Nb2Mn3Ru (space group C2/m, monoclinic) by r²SCAN → largest spin magnetic moment in an atom-centered sphere 3.02 Bohr magnetons
La5Re2O12 (space group C2/m, monoclinic) by r²SCAN → largest spin magnetic moment in an atom-centered sphere 0.53 Bohr magnetons
TiCoIn5 (space group P4/mmm) by r²SCAN → largest spin magnetic moment in an atom-centered sphere 1.12 Bohr magnetons
LiSrGdSe3 (space group C2/m, monoclinic) by r2SCAN+rVV10 → largest spin magnetic moment in an atom-centered sphere 6.98 Bohr magnetons
MnSe3O9 (space group Cc, monoclinic) by r2SCAN+U → largest spin magnetic moment in an atom-centered sphere 4.24 Bohr magnetons, relative energy of the lowest-lying non-altermagnetic spin structure (lowest altermagnet taken as zero) -0.3 meV per magnetic atom
Sc2Fe3Si (space group R-3m, rhombohedral) by r²SCAN → largest spin magnetic moment in an atom-centered sphere 2.35 Bohr magnetons
Fe5Ga3Si2 (space group Cmcm, orthorhombic) by r²SCAN → largest spin magnetic moment in an atom-centered sphere 2.44 Bohr magnetons, relative energy of the lowest-lying non-altermagnetic spin structure (lowest altermagnet taken as zero) -83 meV per magnetic atom
ScHfFe2 (space group P4/mmm, tetragonal) by r²SCAN → largest spin magnetic moment in an atom-centered sphere 2.12 Bohr magnetons
Ba2SrCo2O6 (space group R-3m) by r2SCAN+U → largest spin magnetic moment in an atom-centered sphere 2.70 Bohr magnetons
SrCaMn2O6 (space group Pmc2_1, orthorhombic) by r2SCAN+U → largest spin magnetic moment in an atom-centered sphere 2.51 Bohr magnetons, average spin splitting in the highest 1 eV of occupied states 0.023 eV, mean spin splitting ⟨ΔEs⟩ of the empty bands (lowest 1 eV) 0.011 eV
potassium nickel phosphate (space group Pna2_1, orthorhombic) by r2SCAN+U → largest spin magnetic moment in an atom-centered sphere 1.69 Bohr magnetons, average spin splitting in the highest 1 eV of occupied states 0.014 eV, mean spin splitting ⟨ΔEs⟩ of the empty bands (lowest 1 eV) 0.007 eV, relative energy of the lowest-lying non-altermagnetic spin structure (lowest altermagnet taken as zero) 0.8 meV per magnetic atom
SrCaNiWO6 (space group Pc, monoclinic) by r2SCAN+U → largest spin magnetic moment in an atom-centered sphere 1.71 Bohr magnetons, relative energy of the lowest-lying non-altermagnetic spin structure (lowest altermagnet taken as zero) -9.3 meV per magnetic atom
SrTi2As2O (space group P4/mmm) by r²SCAN → largest spin magnetic moment in an atom-centered sphere 0.41 Bohr magnetons
Y2NbCo2 (space group Immm, orthorhombic) by r²SCAN → largest spin magnetic moment in an atom-centered sphere 0.91 Bohr magnetons
V12Sn3Si (space group Pmmm, orthorhombic) by r²SCAN → largest spin magnetic moment in an atom-centered sphere 1.23 Bohr magnetons, relative energy of the lowest-lying non-altermagnetic spin structure (lowest altermagnet taken as zero) -14 meV per magnetic atom
lithium manganese(II) phosphate (space group Cmcm, orthorhombic) by r2SCAN+U → largest spin magnetic moment in an atom-centered sphere 4.25 Bohr magnetons, average spin splitting in the highest 1 eV of occupied states 0.008 eV, mean spin splitting ⟨ΔEs⟩ of the empty bands (lowest 1 eV) 0.006 eV, relative energy of the lowest-lying non-altermagnetic spin structure (lowest altermagnet taken as zero) 0.5 meV per magnetic atom; vs lab value: LiMnPO4 (Pnma): ordered moment = 4.29 μB (for Mn)
TaVO4 (space group Cmmm, orthorhombic) by r2SCAN+U → largest spin magnetic moment in an atom-centered sphere 1.54 Bohr magnetons
AgCu3Cr4O12 (space group Im-3) by r2SCAN+U → largest spin magnetic moment in an atom-centered sphere 2.06 Bohr magnetons
FePt3Cu2 (space group Cmmm, orthorhombic) by r²SCAN → largest spin magnetic moment in an atom-centered sphere 3.47 Bohr magnetons
SrTiIrO6 (space group P312, trigonal) by r²SCAN → largest spin magnetic moment in an atom-centered sphere 1.14 Bohr magnetons
Y2FeAl8 (space group P4/mmm) by r²SCAN → largest spin magnetic moment in an atom-centered sphere 1.67 Bohr magnetons
NiTa2Te2O10 (space group P-1, triclinic) by r2SCAN+U → largest spin magnetic moment in an atom-centered sphere 1.72 Bohr magnetons
BaGdCuTe2Se (space group Cmcm, orthorhombic) by r2SCAN+rVV10 → largest spin magnetic moment in an atom-centered sphere 6.99 Bohr magnetons, average spin splitting in the highest 1 eV of occupied states 0.010 eV, mean spin splitting ⟨ΔEs⟩ of the empty bands (lowest 1 eV) 0.005 eV, relative energy of the lowest-lying non-altermagnetic spin structure (lowest altermagnet taken as zero) 0.0 meV per magnetic atom
titanium(II) bromide (space group P-3m1, trigonal) by r2SCAN+U+rVV10 → largest spin magnetic moment in an atom-centered sphere 1.61 Bohr magnetons